Experiment gives WSi2 (I4/mmm) a volume of 13.48 Å³/atom (diffraction). With DFT (PBE), we obtain for tetragonal WSi2 (I4/mmm) a mean atomic volume of 13.7 A^3/atom.

In experiments on CuAgS (Cmcm), the volume is 18.00 Å³/atom (diffraction). With DFT (PBEsol), we obtain for CuAgS (Cmcm) a mean atomic volume of 17.6 A^3/atom.

Calculations on Al₄PAs₂Sb (Pmm2) with r2SCAN meta-GGA yield a mean atomic volume of 23.7 A^3/atom.

Calculations on NiAu2O4 (I41/a) with PET-OMAD-S (machine-learned potential) yield a mean atomic volume of 11.6 A^3/atom.